DFT results

Within LDA, Ag2 Au1 Pd4 in Immm is found to have an electronic DOS in a window of about ±0.2 eV centered on the Fermi energy of 0.917 states/eV per atom.
Within LDA, Hg2 U1 in P6/mmm is found to have a magnetization M of 1.0 μB per atom.
Within LDA, Ba2 Ni1 O6 Pt1 in Fm$\bar{3}$m (remark: doubtful: it includes the strain energy of another functional's geometry) is found to have a formation energy of -1.8 eV/atom.
Within LDA, F2 Mn1 S6 in C2/m (in the ferromagnetic phase) is found to have a highest spin magnetic moment among all atomic sites of 4.010 μ_B.
Li2EuGeS4 in I-42m was studied in HSE06, where its magnetization M equals 0.9 μB per atom.
Al2 Mn1 in P4/mmm was studied in PBEsol, where its magnetization M equals 0.4 μB per atom.
WO$_{2}$ (tungsten dioxide) in Pbcn was studied in SCAN+rVV10, where its electronic DOS in a window of about ±0.4 eV centered on the Fermi energy equals 0.246 states/eV per atom.
AgCN (silver cyanide) in R3m (+1% (11$\bar{2}$0) biaxial strain, out-of-plane dimension fixed) was studied in G0W0+BSE, where its exciton binding energy (lowest direct state) equals 1.075 eV, its energy of the first bright exciton equals 5.061 eV and its index of refraction at 589 nm (excitons included) equals 1.863. As measured, unstrained AgCN (R3m) has a refractive index of 1.685 (at 589 nm, in the basal plane).
MgZrIrIn in F-43m was studied in HSE06, where its calculated electronic band gap equals 1.1 eV.
Within BLYP, Ir1 Ni1 Pd4 in Amm2 is found to have a magnetization M of 0.4 μB per atom.
Within HLE16, Hf2 P2 Pd1 Ru1 in I$\bar{4}$2d is found to have a m$_{h}$* (harmonic average over directions) of 0.329 mₑ.
Within r2SCAN+SOC, Hf1 Mn2 P2 in I4/mmm is found to have a calculated electronic band gap of 0.0 eV.
Within DSH, Ca2 H4 Pd1 in I4/mmm is found to have a calculated electronic band gap of 0.7 eV.
F2 Ga1 H4 La1 in I4/mmm was studied in SevenNet-0 (machine-learned potential), where its lowest ω$_{opt}$(Γ) (< 0 if imaginary) equals -108.7 cm-1.
Within HSE06, Cd1 Mn2 S1 Se2 in Imm2 (in the unit cell of CdZn$_{2}$SSe$_{2}$) is found to have a highest spin magnetic moment among all atomic sites of 4.482 μ_B.
Au4 Fe1 Pd1 Sb1 in P4/mmm was studied in LDA (remark: not the ground state), where its electronic DOS in a window of about ±0.4 eV centered on the Fermi energy equals 0.881 states/eV per atom and its highest spin magnetic moment among all atomic sites equals 3.225 μ_B.
Cd1 Ge1 Mg2 S4 in Cm was studied in vdW-DF-C09 (remark: doubtful), where its volume equals 19 Å³ per atom.
Cs2ZnI4 in P21/m (on the lattice of Cs2CdI4) was studied in PBEsol, where its θ$_{D}$^el equals 76.24 K.
Within WC, Fe1 Mg2 O4 in Cmmm (moments aligned in the same direction) is found to have a magnetization M of 0.3 μB per atom.
Fe1 Sb2 Ta6 in P$\bar{6}$2m was studied in PBEsol, where its C$_{33}$ equals 269.4 GPa, its C$_{44}$ equals 74.30 GPa, its Poisson's ratio (Voigt–Reuss–Hill average) equals 0.335, its longitudinal sound velocity v$_{l}$ (polycrystalline) equals 4.505 km s⁻¹, its polycrystalline shear wave velocity equals 2.242 km s⁻¹ and its θ$_{D}$^el equals 287.9 K.
C2 Se1 Sn1 Ti4 in P$\bar{6}$m2 (5 GPa) was studied in r2SCAN, where its unit cell dimension a equals 3.185 Å, its c-axis lattice parameter equals 12.56 Å, its density equals 6.216 g/cm3, its average nearest-neighbor distance ⟨d$_{NN}$⟩ equals 2.293 Å, its distance from tin to the closest atom in its first coordination shell equals 2.923 Å and its first-shell Sn bond distance (max.) equals 3.185 Å.
C2 N2 Te3 in Pnma was studied in HSE06+D3(BJ), where its calculated electronic band gap equals 2.3 eV.
Within PBEsol, NbPt8 in I4/mmm is found to have a volume of 15 Å³ per atom.
Within PBEsol, P6 V5 in Cmmm is found to have an electronic DOS in a window of about ±0.4 eV centered on the Fermi energy of 0.597 states/eV per atom, a spin polarization near the Fermi level of 3.66 % and a highest spin magnetic moment among all atomic sites of 0.845 μ_B.
Within HSE06, Cs3FeS4 in I4/mmm (remark: not the ground state) is found to have a density of 3.317 g/cm3, an average nearest-neighbor distance ⟨d$_{NN}$⟩ of 2.724 Å, a unit cell dimension a of 7.962 Å, a c-axis lattice parameter of 9.207 Å and an average distance from the S site to its first coordination shell of 2.196 Å.
As1 Cu1 Zr3 in Cmcm was studied in r2SCAN (remark: doubtful: it relaxed to a cell whose proportions differ from the given one's by over 8%), where its formation energy equals -0.5 eV/atom.
Within r2SCAN, rock-salt YN in Fm-3m (+2% uniaxial strain along [001], other dimensions held) is found to have a strain energy of 5.677 meV atom⁻¹ and a σ (uniaxial, tension positive) of 5.941 GPa.
Within HSE06, Hg3 Pb1 S1 Se3 in P3m1 ((0001) plane strained biaxially by -3%) is found to have a unit cell dimension a of 4.211 Å, a c-axis lattice parameter of 15.53 Å, a density of 7.504 g/cm3, an average nearest-neighbor distance ⟨d$_{NN}$⟩ of 2.644 Å, a distance from lead to the closest atom in its first coordination shell of 2.859 Å and a first-shell Pb bond distance (max.) of 3.120 Å.
Within PBEsol, Sr4Cr2C in I41/amd (remark: not the ground state) is found to have an electronic DOS in a window of about ±0.4 eV centered on the Fermi energy of 0.893 states/eV per atom, a spin polarization near the Fermi level of 2.34 % and a highest spin magnetic moment among all atomic sites of 4.069 μ_B.
Hf1 Mg3 Zr2 in I4/mmm ((110) plane strained biaxially by -1%) was studied in r2SCAN, where its strain perpendicular to the (110) plane equals 1.541 %.
Within HSE06, a sheet of AlB3N2P2 is found to have a unit cell dimension a of 3.045 Å, a b-axis lattice constant of 5.221 Å, an average nearest-neighbor distance ⟨d$_{NN}$⟩ of 1.608 Å and a vertical height h between the lowest and highest atoms of 3.378 Å.
Within HSE06, O6 Ru1 Sc1 Sr2 in P$\bar{1}$ is found to have a highest spin magnetic moment among all atomic sites of 2.139 μ_B. Experiment gives O6 Ru1 Sc1 Sr2 (P21/c) an ordered moment of 1.97 μB (for Ru, 3 K, neutron powder diffraction).